| formula | symmetry | system | method | remark | formation energy from the elements [eV/atom] | measured |
|---|---|---|---|---|---|---|
| ScTaGe₄ | #22 | - | PBE | - | -0.35 | - |
| TaW₂Si₆ | #69 | - | PET-OMat-S (machine-learned potential) | - | -0.35 | - |
| tungsten disulfide (WS₂) | #194 | - | LAK | doubtful: it includes the strain energy of another functional's geometry | -0.84 | formation enthalpy = -259.4 kJ/mol, or -0.8962 eV/atom (C7, 298.15 K) |
| PdSeS | P21/c | - | PBEsol | - | -0.29 | - |
| ZrPtS₂Se₂ | #6 | - | r2SCAN+D3(BJ) | - | -1.01 | - |
| PdSe | P63/mmc | - | LDA | doubtful: it includes the strain energy of another functional's geometry | -0.26 | - |
| Co2GeS2Se | P21 | - | PBE | doubtful: it includes the strain energy of another functional's geometry | -0.29 | - |
| Ga₂AlAs₃ | #44 | - | r2SCAN+D3(BJ) | doubtful: it includes the strain energy of another functional's geometry | -0.48 | - |
| GaAlNP | #156 | - | LDA | doubtful: it includes the strain energy of another functional's geometry | -0.62 | - |
| HfW | #65 | - | MACE-MPA-0 (machine-learned potential) | - | 0.15 | - |
| CdTiBrCl₅ | - | atomically thin sheet | PBEsol | - | -1.38 | - |
| alpha-ferrous sulfate | - | - | PBEsol | doubtful: it includes the strain energy of another functional's geometry | -1.26 | formation enthalpy = -932 kJ/mol, or -1.61 eV/atom (powder, 298.15 K, enthalpy of solution) |